Experiment gives GaN (P63mc) a formation enthalpy of -130 kJ/mol (a quantity whose measured values have been debated).
Task: estimate the r2SCAN result for wurtzite GaN [P63mc] (remark: doubtful: it includes the strain energy of another functional's geometry).
Answer: heat of formation -0.61 eV atom⁻¹

In the lab, Si3N4 (amorphous) shows an electron affinity of 2.1 eV.
Task: estimate the PBE result for the (0001) surface of β-silicon nitride [P6_3/m, hexagonal] (4.4-Å-thick slab).
Answer: electron affinity (EA) 4.53 eV

Q: What does PET-OMAD-S (machine-learned potential) give for Ga2PN [P-4m2, tetragonal]?
A: The mixing energy relative to GaP and GaN in the F-43m structure is 212.6 meV atom⁻¹.

When undoped SrTiO3 (Pm-3m) is measured, the band gap is 3.2 eV (298 K).
Task: estimate the PBE result for a Lu_Sr center in tausonite (strontium titanium oxide) (doped with 25% lutetium).
Answer: calculated largest spacing between adjacent energy levels near the Fermi level 2.200 eV and calculated ε(lowest unoccupied) − ε(highest occupied) 0.000 eV